Simulation summary

* Zr2CdC (space group No. 194): PBEsol density of states within about 0.2 eV of the Fermi energy 0.695 states/eV per atom, G_Hill 43.39 GPa, aggregate Young's modulus Y (VRH) 115.5 GPa, elastic stiffness c11 217.3 GPa, elastic stiffness c12 93.18 GPa, elastic stiffness c13 55.53 GPa
* CdZn4Se4Te (space group No. 160), under biaxial strain of +2% in the (0001) plane, other dimensions fixed: BEEF-vdW total energy per atom referenced to zero strain 6.017 meV atom⁻¹, mean in-plane stress (negative in compression) 1.934 GPa
* ScGaB2O6 (space group R-3): GW (G0W0@r²SCAN) calculated minimum direct energy gap 7.663 eV
* N (space group No. 71): LDA calculated bandgap energy 6.8 eV [lab value: N2 (Pa-3): optical gap 8.5 eV (film, 6 K, VUV absorption)]
* CdBi2S4 (space group C2/m): MACE-MPA-0 (machine-learned potential) (remark: without LO-TO splitting) highest phonon wavenumber at q = 0 (without LO–TO splitting) 307 cm^-1
* AgAu5P (space group No. 123), at the lattice parameters of MgAu5P: PBEsol K0 138 GPa
* LaNi2TaO6 (space group R3): PBEsol+U maximum atom-resolved spin moment 1.761 μB
* Pd3In2Sn3 (space group R-3m), at 20 GPa: r2SCAN atomic volume 17 Å³/atom
* brownmillerite Ba2In2O5: DSH calculated minimum direct energy gap 3.116 eV [lab value: optical gap 2.94 eV (at an unstated temperature, by diffuse reflectance spectroscopy, on a polycrystal)]
* TiCu3 (space group No. 225): PET-OMAD-S (machine-learned potential) (remark: without LO-TO splitting) highest phonon wavenumber at q = 0 (without LO–TO splitting) 270 cm^-1
* Li7Cu (space group No. 69), at the lattice parameters of Au7Cu: HSE12 density of states within about 0.2 eV of the Fermi energy 0.366 states/eV per atom
* B2 RhAl (space group No. 221), biaxially strained by -2% in the (110) plane: r2SCAN density of states within about 0.2 eV of the Fermi energy 0.265 states/eV per atom, average Fermi velocity 5.756 10⁵ m/s, total energy per atom referenced to zero strain 14.89 meV atom⁻¹, mean in-plane stress (negative in compression) -9.268 GPa